First-principles data

| Crystal | Space group | System | Functional | Volume [Å³ per atom] | lab value |
|---|---|---|---|---|---|
| LiTiPtGa | P-43m, no. 215 | - | WC | 14.3 | - |
| NbWS2Se2 | Pm, no. 6 | - | rev-vdW-DF2 | 19.9 | - |
| NaTaI6 | C2/m, no. 12 | - | rev-vdW-DF2 | 38.5 | - |
| MgAu2SiSe4 | I-42m, no. 121 | - | LDA | 23.8 | - |
| Cr2TiTaN4 | Cm | - | PET-OMat-S (machine-learned potential) | 9.5 | - |
| SrHOCl | P3m1, no. 156 | - | optB88-vdW | 18.1 | - |
| MgPb3Sn2Se6 | P3m1, no. 156 | +2% [11-20] uniaxial strain | SevenNet-l3i5 (machine-learned potential) | 28.0 | - |
| ilmenite-type ZnSnO3 | R-3 | +1% uniaxial strain along [0001] | PET-OMat-S+D3(BJ) (machine-learned potential) | 11.7 | - |
| Nb2GeAs3 | P-4m2, no. 115 | - | SG4 | 16.9 | - |
| ordered InTe0.5Se0.5 | Ima2, no. 46 | - | GGA-PBEsol | 28.6 | - |
| K3TaSeTe3 | Cmc2_1, no. 36 | Cm ordering, 39% unlike pairs | r²SCAN | 38.2 | - |
| SrSe2 | Pnnm, no. 58 | - | r²SCAN | 33.5 | - |
| SnTaO3 | C2, no. 5 | - | r²SCAN | 16.8 | SnTaO3 (Pm-3m): volume 11.68 Å³/atom (diffraction) |
| NbMoF6 | Fm-3m, no. 225 | - | PET-OMat-S (machine-learned potential) | 18.4 | - |
| NbVO5 | Cc, no. 9 | - | PET-OMAD-S (machine-learned potential) | 11.2 | - |
| TiSi2O6 | C2, no. 5 | +2.4% [010] uniaxial strain | LDA | 14.0 | - |